First-principles data

formula; symmetry; case; expt.; functional; result
InGaCuO4; R3m; -1% strain applied along the [0001] axis; -; DFT-PBEsol; "lattice constant a 3.395 Å; lattice constant c 24.31 Å; density 6.408 g/cm³; mean distance to the nearest neighbour 1.965 Å; shortest distance from In to its first shell of neighbours 2.175 Å; longest distance from In to its first shell of neighbours 2.245 Å"
ilmenite cadmium metastannate; R-3; -; "a = 5.453, c = 14.96 Å; CdSnO3 (perovskite type, Pnma): density 7.615 g/cm³ (X-ray cell volume)"; DFT-PBEsol; "lattice constant a 5.493 Å; lattice constant c 14.99 Å; density 7.097 g/cm³; mean distance to the nearest neighbour 2.095 Å; shortest distance from Sn to another atom 2.061 Å"